Simulation summary

formula & symmetry & case & theory & remark & result & expt. \\
\hline
lithium niobite (LiNbO$_2$) & - & (0001) in-plane biaxial strain of +0.5% & DFT-PBEsol & - & calculated smallest direct gap 1.585 eV & - \\
GaVO$_4$ (gallium vanadium oxide) & Cmmm & - & MACE-MPA-0 (machine-learned potential) & - & G$_{VRH}$ 82.09 GPa; Young's modulus E in the Hill approximation 212.8 GPa & - \\
TiTaGe$_2$Si$_2$ & C2 & - & DFT-PBEsol & - & ΔH$_f$ -0.50 eV atom⁻¹ & - \\
Zr$_2$TiPdSi$_4$ (zirconium titanium palladium silicide) & Pm & (010) in-plane biaxial strain of -1.2% & DFT-PBEsol & - & atomic volume 15.9 Å3/atom & - \\
MgCdHgTe$_3$ (magnesium cadmium mercury telluride) & P3m1 & - & DFT-PBE & - & calculated band gap E$_g$ 0.38 eV & - \\
GeSiO$_4$ & P2$_1$ & (001) in-plane biaxial strain of +0.75% & PET-MAD-S 1.6 (machine-learned potential) & - & E(ε) − E(0) 0.270 meV atom⁻¹; average of the two in-plane principal stresses (tension taken as positive) 0.383 GPa & - \\
BiSbSeTe$_2$ & - & isolated sheet, in-plane ε$_{xx}$ = ε$_{yy}$ = -3% & r2SCAN+D3(BJ) & - & harmonic average of the effective mass of holes over crystal directions 0.266 m₀; E(ε) − E(0) 16.52 meV atom⁻¹; average in-plane stress (tensile positive) -2.939 N/m & - \\
alpha-Ga4GeO8 & C2/m & - & DFT-PBEsol & - & calculated smallest direct gap 2.272 eV & - \\
Mo$_3$Sb$_7$ (molybdenum antimonide) & Im-3m & under an applied pressure of 1 GPa & DFT-PBE & doubtful & mean density of states in a window of roughly ±0.4 eV centred on E$_F$ 0.721 states/eV per atom & - \\
W$_3$GeSi$_5$ & Fmm2 & -1% [001] uniaxial strain & PBE+SOC & doubtful & mean density of states in a window of roughly ±0.2 eV centred on E$_F$ 0.085 states/eV per atom & - \\
HfPtS2Se2 & P2/m & - & MACE-MPA-0+D3(BJ) (machine-learned potential) & - & ΔH$_f$ -0.89 eV atom⁻¹ & - \\
Sn$_3$SiO$_8$ & Pmmm & (010) in-plane biaxial strain of -1% & rigid-ion Morse (force field) & - & atomic volume 10.9 Å3/atom & - \\
In$_3$GaTeSe$_3$ & Cm & -1% [001] uniaxial strain & DFT (LDA) & - & calculated band gap E$_g$ 0.26 eV & - \\
tetragonal zircon BiVO$_4$ & - & -1.2% [110] uniaxial strain & DFT (LDA) & - & atomic volume 14.0 Å3/atom & unstrained BiVO4 (I41/amd): volume 14.63 Å³/atom (diffraction) \\
MnPS$_3$ & C2/m & under biaxial strain of +2.4% in the (001) plane, other dimensions fixed & rev-vdW-DF2 & - & net magnetization 0.00 μ_B/atom & - \\
InB5N6 & P3m1 & - & r2SCAN+D3(BJ) & - & ρ 3.301 g/cm^3; mean nearest-neighbor separation 1.615 Å; lattice parameter a 2.540 Å; c-axis length 22.77 Å; mean distance between the indium site and the 3 closest atoms 2.359 Å & - \\